Simulation summary

BN in F-43m, -2.4% uniaxial strain along [001] by optB88-vdW -> calculated E$_g$ 4.20 eV [lab value: unstrained BN (zincblende, F-43m): band gap = 6.4 eV (300 K)]
MoV$_2$Ti in F$\bar{4}$3m, cubic by HSE06 hybrid DFT -> calculated E$_g$ 0.00 eV
Cd$_2$Mg$_2$Se$_3$S in Pmm2, orthorhombic by r2SCAN meta-GGA -> calculated E$_g$ 1.04 eV
Ca$_3$SiS in Imma, orthorhombic by HISS -> calculated E$_g$ 1.24 eV
BaSr2NiSi2O8 in P-3m1 by CAM-B3LYP -> calculated E$_g$ 8.78 eV
YAg5Sb in P4/mmm by optB88-vdW -> calculated E$_g$ 0.00 eV
Cu2CdHfSe2Te2 in Fmm2, -0.5% biaxial strain in the (001) plane by HISS -> calculated E$_g$ 1.90 eV
Li$_4$Rb$_2$KCsTe$_4$ in I4mm, tetragonal, (001) in-plane biaxial strain of +0.75% by rev-vdW-DF2 -> calculated E$_g$ 2.15 eV
Ga2AlN3 in P3m1, +1.5% uniaxial strain along [0001] by HLE17 -> calculated E$_g$ 2.71 eV [lab value: Ga2AlN3 (alloy, P63mc): band gap = 4.09 eV (film, photoluminescence peak)]
epsilon-FeSi in P213, +3% biaxial strain in the (001) plane, other dimensions held by HSE06 hybrid DFT -> calculated E$_g$ 1.42 eV [lab value: unstrained FeSi (cubic, P213): band gap = 0.06 eV (single crystal, electrical resistivity)]
ScYC in P2/m, monoclinic, +2.4% strain applied along the [010] axis by HISS+SOC -> calculated E$_g$ 0.00 eV
Hg$_6$BeSe$_5$Te$_2$ in R3m, rhombohedral by HSE06 hybrid DFT -> calculated E$_g$ 0.00 eV
PCl2Br in P1 by r2SCAN+D3(BJ) -> calculated E$_g$ 2.85 eV
WP2 in C2/m, +1.5% biaxial strain in the (100) plane by HSE06 hybrid DFT -> calculated E$_g$ 0.00 eV [lab value: unstrained WP2 (Cmc21): band gap = 0 eV (a metal, no gap)]
kesterite SnZnCu$_2$S$_4$, (001) in-plane biaxial strain of +2.4% by HISS -> calculated E$_g$ 2.01 eV
Al$_9$NbTaHf in Fmm2, orthorhombic by HSE06 hybrid DFT -> calculated E$_g$ 0.00 eV
BaS$_3$ in P$\bar{4}$2$_1$m, tetragonal, (001) in-plane biaxial strain of +1% by revPBE0 -> calculated E$_g$ 3.26 eV [lab value: BaS3 (P-421m): band gap = 2.51 eV (nanostructure, diffuse reflectance)]
Al5As2Sb3 in I-4m2 by r2SCAN meta-GGA -> calculated E$_g$ 1.14 eV
In$_2$Sc$_3$N$_5$ in R$\bar{3}$m, rhombohedral by r2SCAN0 -> calculated E$_g$ 3.28 eV
AlNiCuMg in F$\bar{4}$3m, cubic, cell parameters taken from MgPtNiAl by LAK -> calculated E$_g$ 0.00 eV
Ir4Ni in I4/m by r2SCAN+rVV10 -> calculated E$_g$ 0.00 eV
HfWSi$_2$ in Imm2, orthorhombic by HSE06 hybrid DFT -> calculated E$_g$ 0.00 eV
Bi2O2Te in I4/mmm, +1.6% biaxial strain in the (001) plane by r2SCAN meta-GGA (remark: doubtful: the gap is so narrow that the bands may be crossed or inverted) -> calculated E$_g$ 0.01 eV
RbNaMgO2 in C2/c by AM05 -> calculated E$_g$ 2.81 eV
Rb2Mg2H4ClF in I4/mmm by DFT-LDA -> calculated E$_g$ 1.65 eV
InAg$_2$Zr in P2/m, monoclinic by DFT (PBEsol) -> calculated E$_g$ 0.00 eV
V$_5$NbHf$_2$S$_{12}$ in P1, triclinic, (001) in-plane biaxial strain of +1.2% by HSE06 hybrid DFT -> calculated E$_g$ 1.36 eV
Rb2InGaH4 in Amm2 by r2SCAN meta-GGA -> calculated E$_g$ 1.18 eV
Mg3NBi in Pm-3m by HSE06 hybrid DFT -> calculated E$_g$ 1.28 eV
Sn$_2$RbCsBr$_6$ in R32, rhombohedral by evGW@r2SCAN -> calculated E$_g$ 1.95 eV
InB$_3$As$_2$Sb$_2$ in P$\bar{4}$m2, tetragonal, cell parameters taken from InB$_3$P$_2$Sb$_2$ by r2SCAN meta-GGA (remark: doubtful: the gap is so narrow that the bands may be crossed or inverted) -> calculated E$_g$ 0.07 eV
InGaS2 in R3m, -1% biaxial strain in the (0001) plane by PBE0 -> calculated E$_g$ 2.85 eV